Simulation summary

formula	space group	system	measured	method	remark	result
LaAu4ZnAl2	R-3m	Sn substituting for Zn, 1 in 4	-	HSE06 hybrid DFT	-	density of states within about 0.4 eV of the Fermi level 0.359 states/eV per atom
MgCu2V2O8	C2/m, no. 12	-	-	DFT-LDA	not the ground state	density of states within about 0.4 eV of the Fermi level 0.381 states/eV per atom; largest spin moment on one atom 0.000 μB
GaSiTe4	I-4, no. 82	-	-	HSE06 hybrid DFT	-	density of states within about 0.4 eV of the Fermi level 0.556 states/eV per atom
MgYIr4	F-43m, no. 216	neutral Ir-on-Mg antisite (Ir(Mg)), 24-atom simulation cell	-	DFT (PBEsol)	-	density of states within about 0.4 eV of the Fermi level 0.908 states/eV per atom
211 MAX phase Ti2AlC	-	Rh dopant on a Ti site (Rh(Ti)), sublattice concentration 1/16	-	optB88-vdW	-	density of states within about 0.4 eV of the Fermi level 0.484 states/eV per atom
SrLaO4	C2/m	-	-	r2SCAN meta-GGA	-	density of states within about 0.4 eV of the Fermi level 0.902 states/eV per atom; shear modulus (Hill average) 29.24 GPa; Young's modulus (Hill average) 77.85 GPa; Poisson's ratio (Hill average) 0.331; longitudinal speed of sound in a polycrystal 4.816 km/s; transverse speed of sound in a polycrystal 2.420 km/s
VRh	P4/mmm	-	-	TM	-	density of states within about 0.4 eV of the Fermi level 1.087 states/eV per atom
Rh2NiInB	P4/mmm, no. 123	-	-	TM	-	density of states within about 0.4 eV of the Fermi level 0.396 states/eV per atom
ThIrAl	P31m	Ni substituting for Ir (next to 3 Al and 6 Th), 1 in 9	-	mBEEF	-	density of states within about 0.4 eV of the Fermi level 0.622 states/eV per atom
A15 Ti3Ir	-	Ta dopant on a Ti site (Ta(Ti)), sublattice concentration 1/24	-	r²SCAN+rVV10	-	density of states within about 0.4 eV of the Fermi level 1.177 states/eV per atom
Mg2VO4	Fd-3m	-	-	GAM	-	density of states within about 0.4 eV of the Fermi level 0.369 states/eV per atom; spin polarisation near the Fermi level 100 %; largest spin moment on one atom 1.057 μB
Ti2CSn	C2/m, no. 12	-	Ti2CSn (P63/mmc): shear modulus = 83.9 GPa, Young's modulus = 207.4 GPa, Poisson's ratio = 0.24	DFT (PBEsol)	-	density of states within about 0.4 eV of the Fermi level 0.619 states/eV per atom; shear modulus (Hill average) 72.09 GPa; Young's modulus (Hill average) 184.7 GPa; Poisson's ratio (Hill average) 0.281; longitudinal speed of sound in a polycrystal 6.087 km/s; transverse speed of sound in a polycrystal 3.360 km/s
CrB-type nickel monoboride	-	In dopant on a Ni site (In(Ni)), sublattice concentration 1/12	-	DFT (PBEsol)	-	density of states within about 0.4 eV of the Fermi level 0.402 states/eV per atom
MoCu2Ru2Ni3	Pmm2, no. 25	-	-	vdW-DF2	-	density of states within about 0.4 eV of the Fermi level 1.266 states/eV per atom; energy of mixing from MoRu4Ni3 and MoCu4Ni3 in the Pmm2 structure 30.82 meV/atom
Hf2Zr2NbS10	P3m1, no. 156	-	-	r²SCAN+rVV10	-	density of states within about 0.4 eV of the Fermi level 0.203 states/eV per atom
Ti8CN3	P-4m2, no. 115	-	-	LAK	-	density of states within about 0.4 eV of the Fermi level 0.465 states/eV per atom
BaMg5Ga2	Immm, no. 71	-	-	vdW-DF-cx	-	density of states within about 0.4 eV of the Fermi level 0.400 states/eV per atom
WMo3ReS10	Cm	-	-	HSE06+D3(BJ)	-	density of states within about 0.4 eV of the Fermi level 0.202 states/eV per atom
ordered In1.5Al1.5NAs2	P3m1, no. 156	neutral In vacancy (V(In)) (next to 4 As), 36-atom simulation cell	-	v2-sregTM	-	density of states within about 0.4 eV of the Fermi level 0.227 states/eV per atom
Pd5InSe	P4/mmm	Te substituting for Se, 1 in 4	-	HSEsol	-	density of states within about 0.4 eV of the Fermi level 0.316 states/eV per atom
Sc2CoNiGa10	P4/mmm	neutral Sc vacancy, 28-atom cell	-	r²SCAN+SOC	-	density of states within about 0.4 eV of the Fermi level 0.322 states/eV per atom
Ti3Ir2PdZnIn2	Amm2, no. 38	-	-	r2SCAN meta-GGA	-	density of states within about 0.4 eV of the Fermi level 0.523 states/eV per atom
CaZn2Al2	Cmme	Ge substituting for Al (5-fold site), 1 in 12	-	HSE06 hybrid DFT	-	density of states within about 0.4 eV of the Fermi level 0.282 states/eV per atom
ZrRu35	P-6m2	-	-	optB88-vdW	-	density of states within about 0.4 eV of the Fermi level 0.860 states/eV per atom